α-Zn2V2O7 (C2/c), -1% uniaxial strain along [001] / HSE06 / theoretical band gap: 4.26 eV
Hf2Zr2S5Te3 (No. 6) / LDA / enthalpy of formation: -1.45 eV atom⁻¹
rhombohedral BaBiO3 (R-3), +2.25% biaxial strain in the (11-20) plane / PET-MAD-S 1.6 (machine-learned potential) (remark: doubtful: the cells may differ in a second way, such as a distortion that only some of them made, so their differences needn't come from the stated change) / wavenumber of the lowest-lying optical phonon at the Brillouin zone centre (negative if imaginary): 64.00 cm-1
K4NaAg3O4 (No. 121) / HSE06 / theoretical band gap: 1.58 eV
Cs3RbAu2P2 (Pm), +3% biaxial strain in the (001) plane / r2SCAN (remark: without LO-TO splitting) / highest phonon wavenumber at q = 0 (without LO–TO splitting): 287 cm-1
V2Pd5Rh (I4/mmm) / PBEsol / net magnetization: 0.19 μ_B/atom
CuSO4 (I-4), on the lattice of AgSO4 / vdW-DF-cx+U / largest local magnetic moment (spin contribution): 0.696 μB [experiment: unstrained CuSO4 (CuSO4 type, Pnma): ordered moment = 0.8 μB (for Cu, neutron diffraction)]
PtPdSe4 (No. 14) / optB86b-vdW / theoretical smallest valence-to-conduction band gap at the same k-point: 0.751 eV
BaSrPd2Ga2 (No. 164) / r²SCAN+SOC / theoretical band gap: 0.00 eV
SiO2 (silica) (No. 20), [001] axis strained uniaxially by +4.5% / optB88-vdW (remark: doubtful: the cell's symmetry or starting geometry may have kept it from a lower structure) / total energy per atom referenced to zero strain: 9.830 meV/atom / longitudinal stress in uniaxial tension (+) or compression (−): 0.726 GPa
wurtzite beryllium selenide, +3% shear deformation between [1-100] and [11-20] / TASK / theoretical smallest valence-to-conduction band gap at the same k-point: 5.390 eV [experiment: unstrained BeSe (zincblende, F-43m): smallest direct gap = 5.5 eV (direct gap at zone centre)]
Al2BPAs2 (No. 156) / LDA (VWN) / CBM effective mass: 0.16 m0
MnFe2Ni (No. 166) / HISS / atomic volume: 13.7 Å^3/atom
Au2SnIn (No. 225) / r2SCAN / enthalpy of formation: 0.00 eV atom⁻¹
ScLiGa2 (R-3m) / HSE06 (remark: doubtful: it includes the strain energy of another functional's geometry) / enthalpy of formation: -0.46 eV atom⁻¹
Ba4BiSb3O10 (No. 1) / SevenNet-0+D3(BJ) (machine-learned potential) / enthalpy of formation: -2.15 eV atom⁻¹
Hf2SnN (No. 160) / PET-OMat-S (machine-learned potential) / wavenumber of the lowest-lying optical phonon at the Brillouin zone centre (negative if imaginary): 84.08 cm-1
Mg2ZrLi (No. 123), at the lattice parameters of Mg2ZrCu / HSE12 / theoretical band gap: 0.00 eV
Au2As (No. 225) / PBEsol / enthalpy of formation: 0.17 eV atom⁻¹
HfAuCd2 (No. 216) / RPA@r²SCAN / enthalpy of formation: -0.15 eV atom⁻¹
B2 TiRu (No. 221) / PBEsol / atomic volume: 14.1 Å^3/atom [experiment: volume = 14.42 Å³/atom (diffraction)]
La4AsPI4 (No. 12) / r²SCAN+D3(BJ) / atomic volume: 35.9 Å^3/atom
VW2S4 (No. 12) / r2SCAN (remark: without LO-TO splitting) / highest phonon wavenumber at q = 0 (without LO–TO splitting): 409 cm-1
Sn2Ge5C (No. 35), under biaxial strain of +1.6% in the (100) plane / r2SCAN (remark: without LO-TO splitting) / highest phonon wavenumber at q = 0 (without LO–TO splitting): 473 cm-1